DFT results

Pt4NiAl3 (P3m1) was studied in MACE-MPA-0 (machine-learned potential), where its elastic stiffness constant C$_{44}$ equals 60.89 GPa.
Within DFT (PBE), WTi$_3$Se$_5$Te$_3$ (P3m1, #156) (1 GPa) is found to have a mean density of states in a window of roughly ±0.4 eV centred on E$_F$ of 0.529 states/eV per atom.
spinel disodium molybdate (+1% strain along the [001] axis, no transverse cell relaxation) was studied in PET-OMat-S (machine-learned potential), where its total energy per atom referenced to zero strain equals 0.369 meV/atom and its uniaxial stress (+ tensile, − compressive) equals 0.837 GPa.
zinc telluride (biaxially strained by -2% in the (110) plane) was studied in DFT (PBE), where its total energy per atom referenced to zero strain equals 6.798 meV/atom and its average in-plane stress (tensile positive) equals -1.791 GPa.
Within DFT (PBEsol), disilver sulfide (Pn-3m, #224) is found to have a mean atomic volume of 25.3 A^3/atom. Experimentally, Ag2S (P21/c) has a volume of 18.90 Å³/atom (diffraction).
BiLuO$_3$ (P3m1, #156) was studied in PBE+D3(BJ), where its heat of formation equals -2.32 eV atom⁻¹.
TaMo2ReS8 (Pmm2) (-1% biaxial strain in the (010) plane) was studied in rev-vdW-DF2, where its calculated bandgap energy equals 0.00 eV.
cadmium(II) selenide (F-43m, #216) (lattice fixed to that of CdS) was studied in PBE+D3 (remark: without LO-TO splitting), where its top zone-centre optical mode equals 210 1/cm. Measurements on unstrained CdSe (zincblende, F-43m) find a zone-centre TO phonon of 169 cm⁻¹ (300 K).